Crystal & Symmetry & Case & measured & Functional & Remark & Result \\
\hline
trigonal SiGe$_{3}$ & No. 156 & Sb$_\text{Ge}$ defect (site 3 of 9), 1/36 substitution & - & DFT (PBEsol) & - & lattice parameter a 3.974 Å; c-axis length 19.57 Å; mean dopant–neighbour distance over the 4 closest atoms 2.627 Å; volumetric strain based on volume per atom 1.425 % \\
Mo2SSeTe2 & P3m1 & neutral Mo-on-Te antisite (site 1 of 2), 24-atom cell & - & DFT-LDA & - & net spin magnetic moment per cell 2 Bohr magnetons; maximum atom-resolved spin moment 1.472 Bohr magnetons \\
tetragonal LiNiO$_{2}$ (lithium nickel oxide) & No. 141 & (001) surface plane, thickness t = 8.3 Å & - & DFT (PBE) & - & surface energy γ 1.2 J/m2 \\
monoclinic HfTi$_{3}$Si$_{8}$ (hafnium titanium silicide) & No. 5 & As$_\text{Si}$ defect (next to 2 Si and 4 Ti), 1/24 substitution & - & r2SCAN meta-GGA & - & substitution energy 0.6 eV \\
Nb5CN4 & I4/m & neutral Nb vacancy (next to 1 C and 5 N), 30-atom cell, from the pure elements & - & r2SCAN meta-GGA & doubtful: it includes the strain energy of another functional's geometry & formation energy 0.8 eV \\
orthorhombic SiGe & No. 45 & Al$_\text{Ge}$ defect, 1/16 substitution & - & DFT (PBE) & - & lattice parameter a 6.841 Å; unit-cell parameter b 6.844 Å; c-axis length 6.844 Å; mean dopant–neighbour distance over the 4 closest atoms 2.488 Å; volumetric strain based on volume per atom 0.029 % \\
trigonal Cu$_{2}$ZrP$_{2}$ (copper zirconium phosphide) & No. 164 & (0001) surface plane, thickness t = 18.3 Å & - & MS2 & doubtful: it includes the strain energy of another functional's geometry & surface energy γ 0.8 J/m2 \\
B2 AlRh & No. 221 & - & formation enthalpy -212.7 kJ/mol (powder, direct synthesis calorimetry) & DFT (PBEsol) & doubtful: it includes the strain energy of another functional's geometry & ΔE$_{f}$ -1.1 eV/atom \\
orthorhombic Fe-Ni compound Fe$_{3}$Ni$_{5}$ & No. 38 & - & - & DFT (PBEsol) & - & V/N 11 Å³ per atom \\
layered hexagonal AlN & - & (11$\bar{2}$0) surface plane, thickness t = 9.9 Å & - & DFT (PBEsol) & - & mean NN distance 1.890 Å; distance between the top and bottom atomic planes of the slab 8.334 Å; minimum atomic pair distance r$_{min}$ 1.872 Å \\
orthorhombic AgNO$_{2}$ & No. 44 & neutral V$_\text{N}$ defect, 32-atom host supercell, chemical potentials taken from the elemental phases & - & rev-vdW-DF2 & - & formation energy 1.3 eV \\
3C-SiC & - & (110) surface plane, 12.3 Å layer with hydrogen surface passivation & - & DFT (PBEsol) & - & centre-to-centre vertical distance between the film's highest and lowest atoms other than hydrogen 10.78 Å; shortest distance between non-H atoms 1.871 Å \\
tetragonal SnGeO$_{4}$ & No. 113 & (100) surface plane, thickness t = 7.0 Å & - & PBE+D3(BJ) & doubtful: it includes the strain energy of another functional's geometry & surface energy γ 1.2 J/m2 \\
rutile VO$_{2}$ & No. 136 & (001) surface plane, thickness t = 4.2 Å & - & DFT (PBE) & doubtful: it includes the strain energy of another functional's geometry & surface energy γ 1.4 J/m2 \\
rhombohedral Hf$_{4}$C$_{3}$N & No. 166 & (11$\bar{2}$0) surface plane, thickness t = 4.9 Å & - & DFT (PBEsol) & doubtful: it includes the strain energy of another functional's geometry & surface energy γ 3.9 J/m2 \\
NiAs-type TiS & - & - & - & PBE+rVV10L & - & calculated energy band gap 0.0 eV \\
alpha-KBH$_{4}$ & No. 216 & (110) surface plane, thickness t = 7.1 Å & - & DFT (PBE) & - & E$_{vac}$ − E$_{CBM}$ 1.3 eV \\
orthorhombic Fe-Pd-Ni compound FePdNi & No. 44 & (010) surface plane, thickness t = 8.8 Å & - & DFT (PBEsol) & - & surface energy γ 2.4 J/m2 \\
AsN & - & sheet & - & HSE06 hybrid DFT & - & E$_{vac}$ − E$_{CBM}$ 2.9 eV \\
tetragonal Ga$_{4}$AlN$_{5}$ (gallium aluminum nitride) & No. 82 & (100) surface plane, thickness t = 14.1 Å & - & DFT (PBE) & doubtful: it includes the strain energy of another functional's geometry & surface energy γ 3.3 J/m2 \\
Au4In7Bi & Amm2 & - & - & DFT (PBE) & - & lattice parameter a 4.746 Å; unit-cell parameter b 9.581 Å; c-axis length 13.42 Å \\
monoclinic Bi$_{8}$TeSe$_{5}$ & No. 10 & - & - & PET-OMAD-S+D3(BJ) (machine-learned potential) & - & Debye temperature from elastic constants 139.1 K \\
zinc-blende SnGe & - & (110) surface plane, 11.0 Å layer with hydrogen surface passivation & - & optB88-vdW & doubtful: it includes the strain energy of another functional's geometry & surface formation energy with respect to the bulk and H$_{2}$ molecules 0.524 J/m2 \\
zircon-type LuVO4 & I41/amd & (110) surface, 5.0 Å film & - & r²SCAN+rVV10 & - & E$_{vac}$ − E$_{CBM}$ 4.5 eV \\
orthorhombic WNbTa$_{4}$C$_{2}$N$_{4}$ & No. 44 & - & - & r2SCAN meta-GGA & - & electronic density of states near the Fermi level (within about 0.4 eV) 0.142 states/eV per atom \\
Ni3Si & Pm-3m & (111) surface, 10.1 Å film & - & DFT-LDA & doubtful: it includes the strain energy of another functional's geometry & surface energy γ 2.4 J/m2 \\
Ru & Fm-3m & (001) surface, 16.9 Å film & - & DFT-LDA & doubtful: it includes the strain energy of another functional's geometry & surface energy γ 3.7 J/m2 \\
hexagonal Mo-Ru compound MoRu & No. 187 & (11$\bar{2}$0) surface plane, thickness t = 6.9 Å & - & DFT-LDA & - & electronic density of states near the Fermi level (within about 0.2 eV) 1.162 states/eV per atom \\
rhombohedral Al$_{3}$GaH$_{12}$ (aluminum gallium hydride) & No. 166 & - & - & DFT (PBE) & - & directionally averaged hole effective mass (harmonic mean) 0.631 m_0; Hill-averaged shear modulus G$_{H}$ 30.92 GPa; E$_{Hill}$ 70.83 GPa; largest normal-mode wavenumber at the simulation cell's Brillouin-zone center 1872 cm⁻¹; mixing energy relative to AlH$_{3}$ and GaH$_{3}$ in the Fd$\bar{3}$m structure 9.329 meV atom⁻¹ \\
BaS2 & Cmmm & (100) surface, 4.3 Å film & - & DFT (PBE) & - & surface energy γ 0.5 J/m2 \\
LiHg3 & P63/mmc & Ag substituting for Li, under +1.2% of biaxial strain in the (0001) plane, 1 in 6 & - & r2SCAN meta-GGA & - & electronic density of states near the Fermi level (within about 0.4 eV) 0.262 states/eV per atom \\
trigonal CdZnSe$_{2}$ (cadmium zinc selenide) & No. 156 & (11$\bar{2}$0) surface plane, thickness t = 8.2 Å & bulk CdZnSe2 (alloy, F-43m): band gap 2.1 eV (experimental value quoted from Adachi's 2009 compilation) & HSE06@PBE & - & calculated minimum direct energy gap 2.608 eV \\